AgMn6As7O24 (P21/m) by r2SCAN+U → volume per atom 12.9 A^3/atom
Ca3Ni4B4N3 (I4/mmm, no. 139) by r²SCAN → volume per atom 11.1 A^3/atom
Sr19In8N7 (Fm-3m, no. 225) by r2SCAN+rVV10 → volume per atom 27.7 A^3/atom
Mg3HfRh4 (P4/mmm, no. 123) by r²SCAN → volume per atom 15.3 A^3/atom
LuBiO4 (P4212, no. 90) by r2SCANh → volume per atom 12.5 A^3/atom
Ti35Sn (P-6m2, no. 187) by r²SCAN → volume per atom 17.4 A^3/atom
barium metatantalate (BaTa2O6) (P-31m, no. 162) by r²SCAN → volume per atom 15.7 A^3/atom
GaAlTe3 (Cc, no. 9) by r²SCAN → volume per atom 32.3 A^3/atom
CaSiP2 (P41212, no. 92) by HSEsol → volume per atom 20.7 A^3/atom
Y2CS (R-3m, no. 166) by HSE → volume per atom 18.9 A^3/atom
As2TeSe2 (P21/m, no. 11) by optB86b-vdW → volume per atom 25.0 A^3/atom
PbZrO3 (Imm2), no spin by HSE → volume per atom 14.6 A^3/atom [lab value: PbZrO3 (Pbam): volume = 14.25 Å³/atom (300 K, diffraction)]
La36TaW5O72 (P-1) by r²SCAN → volume per atom 16.0 A^3/atom
Cr5(PO4)4 (P-1) by r2SCAN+U+rVV10 → volume per atom 11.8 A^3/atom
NaGdO2 (R-3m, no. 166) by r²SCAN → volume per atom 14.3 A^3/atom [lab value: NaGdO2 (I41/amd): volume = 14.28 Å³/atom (diffraction)]
Na2Ti2As2O (I4/mmm, no. 139) by r²SCAN → volume per atom 18.0 A^3/atom
ordered Mg0.75Zn0.25S (Pm-3m, no. 221) by r²SCAN → volume per atom 17.3 A^3/atom
MnPdAs (P-62m, no. 189) by r²SCAN → volume per atom 16.1 A^3/atom
Gd2RuGa4Sn2 (I4/mmm, no. 139) by r²SCAN → volume per atom 21.6 A^3/atom
Fe5Ni (Cmmm, no. 65) by r2SCAN+rVV10 → volume per atom 11.5 A^3/atom
AgHg2BS4 (I-4, no. 82) by r2SCAN+rVV10 → volume per atom 20.5 A^3/atom
Lu8Bi7TeO32 (C2, no. 5) by r2SCANh → volume per atom 12.5 A^3/atom
Li3Fe2F7 (C2/c, no. 15) by r2SCAN+U → volume per atom 10.8 A^3/atom
ScAl7N8 (Cm) by r2SCAN+rVV10 → volume per atom 10.8 A^3/atom
Zr8Ge7MoO32 (I-4) by HSE → volume per atom 10.5 A^3/atom
RaPd2Sb (Pnma, no. 62) by r²SCAN → volume per atom 25.2 A^3/atom
ScMn2Al5 (I4/mmm) by r²SCAN → volume per atom 15.4 A^3/atom
Mg2SnSe4 (I-4, no. 82) by r2SCAN+rVV10 → volume per atom 27.5 A^3/atom
Ba3Ge2O7 (I4/mmm, no. 139) by r²SCAN → volume per atom 13.7 A^3/atom
Ba2Sc2O5 (Pbam, no. 55) by r2SCAN+rVV10 → volume per atom 15.5 A^3/atom
CdGa2SnAs4 (I-42m, no. 121) by GGA-PBEsol → volume per atom 25.2 A^3/atom
ordered Mg0.125Cd0.875Te (F-43m, no. 216) by r2SCAN+rVV10 → volume per atom 34.4 A^3/atom